BaCoCu2O4 in P4/mmm, on the lattice of SrCoCu2O4
functional: r²SCAN
remark: doubtful: the run may have ended in a false, metastable or unconverged electronic or spin state
net moment: 0.3 μB per atom

HgMg3STe3 in #156
functional: MACE-MPA-0 (machine-learned potential)
remark: without LO-TO splitting
top optical phonon: 333 cm⁻¹

ZrPt2Cu in I4/mmm
functional: r²SCAN
density of states within about 0.2 eV of the Fermi level: 0.380 states/eV per atom
mean Fermi velocity: 5.644 10⁵ m/s
Drude plasma energy (mean over directions): 4.830 eV
Drude plasma energy (in the basal plane): 4.256 eV
Drude plasma energy (along c): 5.812 eV
resistivity times mean free path, ρλ (mean over directions): 13.47 10⁻¹⁶ Ω m²

BaBi2O6 in #162
functional: GGA-PBEsol
static permittivity: 12

Ga3AsBi2 in #36
functional: PET-OMat-S (machine-learned potential)
shear modulus (Hill average): 22.82 GPa
Young's modulus (Hill average): 57.44 GPa
Poisson's ratio (Hill average): 0.259
longitudinal speed of sound in a polycrystal: 3.300 km/s
transverse speed of sound in a polycrystal: 1.883 km/s
elastic Debye temperature: 200.1 K

Be2Cd2STe3 in #25
functional: r²SCAN
mean electron mass: 0.20 electron masses

BaCaAuGa in #160
functional: GGA-PBEsol
energy of formation: -0.5 eV per atom

YLiAu4 in R3m
functional: GGA-PBEsol
resistivity times mean free path, ρλ (in the basal plane): 19.86 10⁻¹⁶ Ω m²
resistivity times mean free path, ρλ (along c): 54.74 10⁻¹⁶ Ω m²
Poisson's ratio (Hill average): 0.364
longitudinal speed of sound in a polycrystal: 3.449 km/s
transverse speed of sound in a polycrystal: 1.593 km/s
elastic Debye temperature: 204.9 K

BaHOBr in #156
functional: r2SCAN+D4
mean electronic relative permittivity: 3.086
long-wavelength refractive index (mean over directions): 1.757
birefringence (extraordinary less ordinary index): -0.058

L12 Ni3Pd in #221
functional: MACE-MPA-0 (machine-learned potential)
lowest optical phonon at the zone centre (negative if imaginary): 149.7 cm⁻¹

BaMgAg2 in #166
functional: PET-OMat-S (machine-learned potential)
remark: without LO-TO splitting
top optical phonon: 217 cm⁻¹

HfZrSi4C6 in Cm
functional: optB88-vdW
calculated band gap: 0.5 eV

BaPdHgGa in R3m
functional: r²SCAN
density of states within about 0.2 eV of the Fermi level: 0.526 states/eV per atom
mean Fermi velocity: 5.464 10⁵ m/s

Ba4ZnIn in #123
functional: GGA-PBEsol
elastic constant C44: 10.05 GPa
Drude plasma energy (mean over directions): 2.807 eV
Drude plasma energy (in the basal plane): 3.260 eV
Drude plasma energy (along c): 1.541 eV
resistivity times mean free path, ρλ (mean over directions): 27.76 10⁻¹⁶ Ω m²
resistivity times mean free path, ρλ (in the basal plane): 21.43 10⁻¹⁶ Ω m²

In2Al in #140
functional: r2SCAN+D3(BJ)-ATM
density of states within about 0.2 eV of the Fermi level: 0.395 states/eV per atom

9R-BaRuO3 in R-3m
functional: r²SCAN
volume: 14 Å³ per atom
expt.: volume 13.78 Å³/atom (diffraction)

AlPtCu4 in F-43m
functional: EAM (force field)
shear modulus (Hill average): 56.90 GPa
Young's modulus (Hill average): 149.4 GPa
elastic constant C11: 192.4 GPa
elastic constant C12: 103.6 GPa
elastic constant C44: 67.14 GPa
Poisson's ratio (Hill average): 0.313

MgZnCd2TeSe3 in Cm
functional: GGA-PBEsol
mean electron mass: 0.09 electron masses

RuS2 in P42/mnm
functional: GGA-PBEsol
energy of formation: -0.4 eV per atom
expt.: RuS2 (Pa-3): formation enthalpy -0.681 eV/atom (single crystal)

Mg2BeS3 in #9
functional: GGA-PBEsol
remark: without LO-TO splitting
top optical phonon: 519 cm⁻¹

HfRhPdSn in F-43m, on the lattice of HfRhNiSn
functional: DFT-LDA
remark: without LO-TO splitting
top optical phonon: 187 cm⁻¹

CaMg2CdO4 in Cmmm
functional: vdW-DF2
volume: 13 Å³ per atom

CdTiN2 in #166
functional: HSE
remark: doubtful: it includes the strain energy of another functional's geometry
energy of formation: -0.6 eV per atom

RaO2 in C2/m
functional: r²SCAN
mean distance from the O site to its first shell of neighbours: 1.486 Å

LiAsF6 in R-3
functional: HSE06@PBE
calculated band gap: 7.5 eV

BaCaMgTe3 in #63, ε_biax = -3% in the (100) plane
functional: r²SCAN
lattice constant a: 4.713 Å
lattice constant b: 14.87 Å
lattice constant c: 11.49 Å
density: 4.822 g/cm³
mean distance to the nearest neighbour: 2.945 Å
shortest distance from Ba to its first shell of neighbours: 3.517 Å

LaCu2GeSi in #107
functional: r²SCAN
density of states within about 0.2 eV of the Fermi level: 0.277 states/eV per atom
Drude plasma energy (mean over directions): 4.940 eV
Drude plasma energy (in the basal plane): 4.898 eV
Drude plasma energy (along c): 5.021 eV
resistivity times mean free path, ρλ (mean over directions): 15.62 10⁻¹⁶ Ω m²
resistivity times mean free path, ρλ (in the basal plane): 16.86 10⁻¹⁶ Ω m²

AgTeS in #1
functional: PET-OMat-S (machine-learned potential)
remark: doubtful: the cell and its end members may not have kept one structure
energy of mixing from AgS2 and AgTe2 in the Cc structure: 30.11 meV/atom

Ba2ScO3F in #129
functional: HSE
lowest optical phonon at the zone centre (negative if imaginary): 46.74 cm⁻¹

MgAl5 in #187
functional: r²SCAN
resistivity from phonons at 300 K (in the basal plane): 4.526 μΩ cm
resistivity from phonons at 300 K (along c): 4.393 μΩ cm
electron-phonon coupling constant λ: 0.419
electrons' mean free path at 300 K: 17.64 nm

La2MnFeO6 in #148
functional: optB88-vdW+SOC
density of states within about 0.2 eV of the Fermi level: 0.320 states/eV per atom
largest spin moment on one atom: 3.449 μB
largest orbital moment on one atom, in size: 0.055 μB

In in #139
functional: HSE
volume: 27 Å³ per atom
expt.: volume 26.14 Å³/atom (diffraction)